Simulation summary

r²SCAN run on yavapaiite-type SrGe(PO4)2 in No. 12 finished: average volume per atom = 12.2 A^3/atom; vs experiment: SrGe(PO4)2 (C2/c): volume = 12.17 Å³/atom (293 K, diffraction)
r²SCAN run on Gd3AlO6 in No. 36 finished: phonon mean free path at which the normalized cumulative κ_L reaches 0.5 (BTE with r2SCAN, T = 300 K) = 59.8 nm, four-phonon scattering fraction for heat-carrying modes at 300 K from the Boltzmann transport equation with r2SCAN = 7.0 %
r²SCAN run on monoclinic Sr2CaWO6, (001) slab finished: surface energy = 1.11 J m-2
r2SCAN+rVV10 run on Zn2SiTe4 in No. 121, (100) slab finished: surface energy = 0.44 J m-2